{"compound": "cubic MnNiSn", "space_group": "F-43m, cubic", "method": "r2SCAN", "density ρ [g/cc]": 7.52, "energy relative to competing phases [meV/atom]": -5, "cohesive energy E_c [eV per atom]": 3.91, "total density of states (TDOS) at E_F [per eV per atom]": 0.60}
{"compound": "monoclinic YAl7N8", "space_group": "Cm, monoclinic", "method": "r2SCAN", "lattice thermal conductivity along the most conductive direction at room temperature (BTE, r2SCAN) [W/(m K)]": 42.93}
{"compound": "orthorhombic Gd3GaO6", "space_group": "Cmc21, orthorhombic", "method": "r²SCAN, at 300 K with vibrations", "r2SCAN volume at room temperature including vibrational effects [Å^3/atom]": 14.01, "experiment": "volume = 13.90 Å³/atom (293 K, diffraction)"}
{"compound": "Sc5SbSe4", "space_group": "Immm", "method": "r²SCAN+rVV10", "density ρ [g/cc]": 5.20, "energy relative to competing phases [meV/atom]": 44, "cohesive energy E_c [eV per atom]": 5.15, "total density of states (TDOS) at E_F [per eV per atom]": 0.56}